r2SCAN meta-GGA run on rhombohedral Ca6FeCrN6 in R3 finished: computed least direct gap = 0.55 eV
r2SCAN meta-GGA run on tetragonal Hf6Pd4Pt4Al3Sn3 in P-4m2 finished: net magnetic moment = 0.00 μB/atom
HSE06 hybrid DFT run on Cu2SiSe3 in Cc finished: computed band gap = 1.40 eV
r²SCAN+rVV10 run on TaSe2 in Ama2, (100) surface finished: work function = 5.51 eV; vs measured: TaSe2 (P63/mmc): work function = 5.5 eV (film, 4 layers, in-situ ultraviolet photoemission)
DFT (PBEsol) run on monoclinic TaNi2Te3(1 0 -1) in P21/m, no spin finished: work function = 4.54 eV
HSEsol run on MgSc2O4 in P4122 finished: volume = 11.5 Å³/atom
r²SCAN+rVV10 run on cubic Rh3PtIn4 in Im-3m finished: density = 12.02 g/cm³, energy above competing phases = 45 meV/atom, cohesive energy = 4.74 eV/atom, states at Fermi level = 0.60 per eV per atom
HSE06 hybrid DFT run on monoclinic Lu8Hf3Se18 in C2/m finished: computed band gap = 1.77 eV
r2SCAN meta-GGA run on Sr7CuPd8F48 in P1 (remark: the magnetic order is undecided) finished: largest atomic moment = 0.74 μB, magnetisation = 0.01 T
r2SCAN meta-GGA run on monoclinic CsAlSnO4(0 0 1) in P21 finished: ionization energy = 5.51 eV
r2SCAN meta-GGA run on Ta2Au2C in P-3m1 finished: density = 16.49 g/cm³, energy above competing phases = 15 meV/atom, cohesive energy = 6.48 eV/atom, states at Fermi level = 0.44 per eV per atom
r2SCAN meta-GGA run on tetragonal Ca4ScIr2ICl in I4/mcm finished: net magnetic moment = 0.00 μB/atom